{"compound": "Cu3Au-type Pt3Zn", "method": "rev-vdW-DF2", "volume per atom [Å³ per atom]": 15.0, "experiment": "volume = 14.75 Å³/atom (diffraction)"}
{"compound": "ScAlN2", "space_group": "P4/mmm", "method": "AM05", "ΔHf [eV atom⁻¹]": -1.64}
{"compound": "PtPdNi2", "space_group": "I4/mmm, No. 139", "method": "SCAN", "net magnetization [μB per atom]": 0.65}
{"compound": "InAl5Sb6", "space_group": "P31m, No. 157", "system": "biaxially strained by +1.2% in the (10-10) plane", "method": "PBE", "mh* (harmonic average over directions) [mₑ]": 0.140, "E(ε) − E(0) [meV/atom]": 2.719, "average in-plane stress (tensile positive) [GPa]": 1.159}
{"compound": "Y2Fe5Co12", "space_group": "R-3m, No. 166", "method": "PBE", "unit-cell edge length a [Å]": 8.337, "c [Å]": 12.20}
{"compound": "Cu2ScGaO4", "space_group": "P-3m1, No. 164", "method": "MACE-MPA-0 (machine-learned potential)", "shear modulus (VRH average) [GPa]": 45.50, "Hill-averaged Young's modulus [GPa]": 122.3, "elastic stiffness c11 [GPa]": 184.9, "elastic stiffness c12 [GPa]": 76.52, "elastic stiffness c13 [GPa]": 89.40, "elastic stiffness c33 [GPa]": 347.1}
{"compound": "FeCo2Pt2", "space_group": "I4/mmm, No. 139", "method": "TPSS", "net magnetization [μB per atom]": 1.42}
{"compound": "HfTiO4", "space_group": "Cmmm, No. 65", "method": "PW91", "remark": "doubtful: it includes the strain energy of another functional's geometry", "relative energy E_rel (reference: P4/mmm structure) [meV/atom]": -170.6}
{"compound": "In3GaN4", "space_group": "Pm, No. 6", "system": "-0.8% uniaxial deformation along [010]", "method": "GFN1-xTB (tight binding)", "E(ε) − E(0) [meV/atom]": 0.431, "axial stress under uniaxial loading (tensile positive) [GPa]": -0.742}
{"compound": "Li6NbAsO8", "space_group": "P2", "system": "+3% uniaxial strain along [010]", "method": "GLLB-SC", "calculated energy gap [eV]": 5.67}
{"compound": "GeS", "space_group": "R3m", "method": "LDA", "frequency of the lowest Γ-point optical mode (negative values denote imaginary frequencies) [cm⁻¹]": 89.74}
{"compound": "Nb3MoCo8", "space_group": "P-4m2, No. 115", "system": "P = 3 GPa", "method": "r2SCAN", "net magnetization [μB per atom]": 1.17}
{"compound": "L11 NiCu", "system": "biaxially strained by -1% in the (0001) plane", "method": "LDA", "remark": "doubtful", "net magnetization [μB per atom]": 0.00}
{"compound": "cubic perovskite BaZrO3", "method": "PBEsol", "electron band mass [mₑ]": 0.48}
{"compound": "WTiC2", "space_group": "P3m1, No. 156", "method": "PBE", "density of states within about 0.4 eV of the Fermi energy [states/eV per atom]": 0.523}
{"compound": "trigonal LiNbO3", "method": "MACE-MPA-0 (machine-learned potential)", "frequency of the lowest Γ-point optical mode (negative values denote imaginary frequencies) [cm⁻¹]": 128.6}
{"compound": "IrMoO5", "space_group": "Amm2, No. 38", "method": "r2SCAN", "unit-cell edge length a [Å]": 3.762, "b [Å]": 3.922, "c [Å]": 12.38, "mass density [g cm⁻³]": 6.692, "mean nearest-neighbour distance [Å]": 1.885, "shortest center-to-vertex distance in the Ir coordination polyhedron [Å]": 1.881}
{"compound": "GeZr2O6", "space_group": "C2, No. 5", "method": "rigid-ion Morse (force field)", "remark": "doubtful: it relaxed to a cell whose proportions differ from the given one's by over 8%", "volume per atom [Å³ per atom]": 17.5}
{"compound": "In2Al4Sb3As3", "space_group": "Cm, No. 8", "method": "LDA", "calculated energy gap [eV]": 0.18}
{"compound": "ZrHfC2", "space_group": "P4/mmm, No. 123", "method": "PBE", "volume per atom [Å³ per atom]": 12.8}
{"compound": "YScSi2O7", "space_group": "C2, No. 5", "system": "biaxially strained by -1.5% in the (001) plane", "method": "LDA", "electron band mass [mₑ]": 1.88}
{"compound": "Ti2HfCN2", "space_group": "C2/m, No. 12", "method": "PBEsol", "ΔHf [eV atom⁻¹]": -1.64}
{"compound": "K2LuAgI6", "space_group": "Fm-3m, No. 225", "method": "PBEsol", "mh* (harmonic average over directions) [mₑ]": 0.459}
{"compound": "NbSeTe", "space_group": "P63mc", "method": "rev-vdW-DF2", "density of states within about 0.2 eV of the Fermi energy [states/eV per atom]": 1.027, "shear modulus (VRH average) [GPa]": 20.46, "Hill-averaged Young's modulus [GPa]": 52.57, "elastic stiffness c11 [GPa]": 118.4, "elastic stiffness c12 [GPa]": 38.62, "elastic stiffness c13 [GPa]": 8.09}
{"compound": "chalcopyrite ZnGeAs2", "space_group": "I-42d", "system": "-3% uniaxial strain along [001]", "method": "BLYP", "frequency of the lowest Γ-point optical mode (negative values denote imaginary frequencies) [cm⁻¹]": 72.97}
{"compound": "Ru5GeSi2", "space_group": "P2/m", "method": "MACE-MPA-0 (machine-learned potential)", "bulk modulus [GPa]": 276}
{"compound": "AgCoBiO4", "space_group": "R-3, No. 148", "method": "r2SCAN", "largest on-site spin moment [μB]": 2.690}
{"compound": "Ni5Ga3", "space_group": "Cmmm, No. 65", "system": "+1% uniaxial deformation along [001]", "method": "r2SCAN", "volume per atom [Å³ per atom]": 11.5, "experiment": "unstrained Ni5Ga3 (Cmmm): volume = 11.92 Å³/atom (diffraction)"}
{"compound": "CdSnO3", "space_group": "R32, No. 155", "system": "biaxially strained by +3% in the (11-20) plane", "method": "PBE+D3", "volume per atom [Å³ per atom]": 13.9}
{"compound": "HfTiI8", "space_group": "P2, No. 3", "method": "mBJ", "electron band mass [mₑ]": 3.03}
{"compound": "GaAlBSb3", "space_group": "P3m1, No. 156", "method": "PET-MAD-S 1.6 (machine-learned potential)", "remark": "without LO-TO splitting", "highest-frequency Γ mode without LO–TO splitting [cm⁻¹]": 536}
{"compound": "cubic K3Sb", "method": "PBE", "volume per atom [Å³ per atom]": 39.2, "experiment": "volume = 38.29 Å³/atom (diffraction)"}